First-principles data

Within DFT-PBEsol, monoclinic Se$_{5}$TeZn$_{6}$ (C2) is found to have an E$_{f}$ of -0.47 eV/atom.
Bi2WO6 (Aea2) was studied in optB88-vdW (remark: doubtful: it includes the strain energy of another functional's geometry), where its E$_{f}$ equals -1.96 eV/atom. Experimentally, Bi2WO6 (Pca21) has a formation enthalpy of -1.659 eV/atom (oxide-melt solution calorimetry).
Within DFT-PBEsol, Fe3Co3Ni2 (Fmmm) is found to have an E$_{f}$ of -0.01 eV/atom.
Within PET-OMat-S (machine-learned potential), monoclinic Hf$_{3}$Ir$_{4}$Ni$_{4}$Zr (Cm) is found to have an E$_{f}$ of -0.68 eV/atom.
Within LAK, Pb3SSe2 (P-3m1) (remark: doubtful: it includes the strain energy of another functional's geometry) is found to have an E$_{f}$ of -0.69 eV/atom.
Cd5STe4 (R3m) was studied in SevenNet-0 (machine-learned potential), where its E$_{f}$ equals -0.49 eV/atom.
Within DFT-HSE06, tetragonal AuHfPt$_{2}$ (P4/mmm) (remark: doubtful: it includes the strain energy of another functional's geometry) is found to have an E$_{f}$ of -0.95 eV/atom.
tetragonal Al$_{4}$Co$_{3}$FeMn$_{4}$ (I4mm) was studied in DFT-r2SCAN (remark: doubtful: it relaxed to a cell whose proportions differ from the given one's by over 8%), where its E$_{f}$ equals -0.23 eV/atom.
Within DFT-HSE06, tetragonal LaSb$_{2}$Ti (P4/nmm) (remark: doubtful: it includes the strain energy of another functional's geometry) is found to have an E$_{f}$ of -0.93 eV/atom.
Within r2SCAN+rVV10, Y3Sc3RhSi2 (P-62m) (remark: doubtful: it includes the strain energy of another functional's geometry) is found to have an E$_{f}$ of -0.73 eV/atom.
tetragonal In$_{2}$SbTi$_{5}$ (I4/mmm) was studied in WC (remark: doubtful: it includes the strain energy of another functional's geometry), where its E$_{f}$ equals -0.30 eV/atom.
Within OFR2, orthorhombic BiCa$_{2}$Na$_{3}$O$_{6}$ (Fddd) (remark: doubtful: it includes the strain energy of another functional's geometry) is found to have an E$_{f}$ of -2.00 eV/atom.